MACE-MPA-0 (machine-learned potential) run on RbCaScN₂ (P4̄m2, No. 115) finished: ΔHf = -0.65 eV/atom
DFT-PBEsol run on Al₈P₃As₅ (Amm2, No. 38) finished: lowest zone-center optical phonon frequency (negative if imaginary) = 76.07 cm^-1
PET-OMat-S (machine-learned potential) run on ScAl₂N₃ (P3m1, No. 156) finished: lowest zone-center optical phonon frequency (negative if imaginary) = 134.4 cm^-1
DFT-PBEsol run on Ca3TiCAs2 (P-6m2) finished: mean atomic volume = 22.3 Å³/atom
PBE+U run on Li₆CoB₄O₁₀ (P1̄, No. 2) finished: ΔHf = -2.56 eV/atom
SevenNet-0 (machine-learned potential) run on Sn2CGe (R3m) (remark: doubtful: it relaxed to a cell whose proportions differ from the given one's by over 8%) finished: bulk modulus B = 68 GPa
PBE+SOC run on lead metasilicate (PbSiO₃) (Pm3̄m, No. 221), +0.8% biaxial strain in the (111) plane finished: effective mass of electrons = 0.27 m_e
HSE06@PBE run on La2Zr2O7 (Fd-3m), -1.6% uniaxial strain along [001] finished: calculated band gap Eg = 5.61 eV
DFT (r2SCAN) run on Ru2Cr4O11 (C2/m) finished: calculated gap between occupied and unoccupied bands at the sampled k-points (may overestimate the band gap, reported as 0 below 0.1 eV) = 0.00 eV
hybrid DFT (HSE06) run on iron(II) bromide (FeBr₂), sheet (remark: doubtful: this k-mesh is coarse for a metal) finished: E_vac − EF = 5.47 eV
DFT-PBEsol run on Cd₂ZnS₂Se (Imm2, No. 44), -2.4% biaxial strain in the (010) plane, other dimensions held finished: calculated band gap Eg = 0.96 eV
DFT-PBE run on Li₄CaCdGe₂ (R3̄m, No. 166) finished: cell length a = 4.632 Å, lattice constant c = 23.34 Å, crystal density = 3.740 g/cm3, mean NN distance = 2.739 Å, shortest Li–X distance (X in the first shell) = 2.628 Å, longest Li bond length in the first coordination shell = 3.228 Å
RPBE run on RhCo₄Ag (P6̄, No. 174), +1.5% biaxial strain in the (10-10) plane finished: calculated band gap Eg = 0.00 eV
DFT-PBE run on half-Heusler LuPtBi (F4̄3m, No. 216) finished: mean atomic volume = 25.1 Å³/atom
PET-MAD-S 1.6 (machine-learned potential) run on AgInTe2 (R3m), +1.6% biaxial strain in the (11-20) plane finished: strain energy Es = 2.720 meV/atom, average of the two in-plane principal stresses (tension taken as positive) = 0.776 GPa
PW91 run on NbRu₂Ir (Fm3̄m, No. 225) finished: DOS within ~0.2 eV of EF = 2.066 states/eV per atom, average Fermi velocity = 2.302 10⁵ m/s
DFT-PBE run on BiRuFe₂O₆ (R3, No. 146) finished: magnetic moment = 0.10 μ_B/atom
PET-OMat-S (machine-learned potential) run on CoV₂RuO₆ (R3, No. 146) finished: c11 = 159.7 GPa, c12 = 148.0 GPa, c13 = 131.1 GPa, c33 = 225.1 GPa, c44 = 81.34 GPa
LAK run on Sr2ZrTiO6 (P4/mbm) (remark: doubtful) finished: effective mass of electrons = 0.76 m_e
DFT (LDA) run on Pt₂Ni₂SiGe₃ (Pm, No. 6) finished: ΔHf = -0.44 eV/atom
PBE0 run on Bi₄S₃Te₃ (R3m, No. 160), +1% biaxial strain in the (0001) plane, other dimensions held finished: calculated minimum direct band gap = 1.162 eV [lab value: unstrained Bi2Te1.5S1.5 (alloy, R-3m): band gap 0.2 eV (ARPES at 10-80 K)]
TPSS run on TlMnF3 (Pm-3m) finished: maximum site-projected spin moment = 4.486 μB [lab value: ordered moment 4.9 μB (cubic perovskite, for Mn, 4.2 K, neutron diffraction)]
DFT-PBEsol run on ScGaAl₂N₄ (P4̄2m, No. 111), +1.5% shear strain between [001] and [100] (remark: doubtful) finished: orientationally averaged effective hole mass (harmonic average) = 2.381 m_e
DFT-PBE run on Cr2CN (P-6m2), -3% uniaxial strain along [0001] finished: DOS within ~0.2 eV of EF = 0.483 states/eV per atom, strain energy Es = 18.04 meV/atom, uniaxial stress (tension positive) = -23.14 GPa
PBE+D3(BJ) run on WSSe (P3m1, No. 156) finished: calculated minimum direct band gap = 0.997 eV [lab value: WSSe (alloy, P63/mmc): optical gap 1.77 eV (1 layer, micro-photoluminescence peak)]
revPBE run on rhodium aluminide (RhAl) (P6̄m2, No. 187) finished: mean atomic volume = 14.5 Å³/atom
DFT-PBE run on Ti₃V₃GeSi₂ (P6̄2m, No. 189) finished: magnetic moment = 0.18 μ_B/atom
DFT-PBE run on Rb₅Cl₄I (P4/mmm, No. 123) finished: ΔHf = -1.79 eV/atom
MACE-MPA-0 (machine-learned potential) run on Ta4GeC3 (P-43m) (remark: without LO-TO splitting) finished: maximum zone-center phonon frequency (no LO-TO splitting) = 591 cm^-1
DFT-PBEsol run on Li₄NbO₄ (I4/m, No. 87) (remark: doubtful) finished: DOS within ~0.2 eV of EF = 0.028 states/eV per atom
PBE+D4+U run on CuTlO₂ (P6₃/mmc, No. 194), at 12 GPa (remark: doubtful) finished: DOS within ~0.2 eV of EF = 0.123 states/eV per atom
MACE-MPA-0 (machine-learned potential) run on Ta3W2N5 (Amm2) (remark: without LO-TO splitting) finished: maximum zone-center phonon frequency (no LO-TO splitting) = 492 cm^-1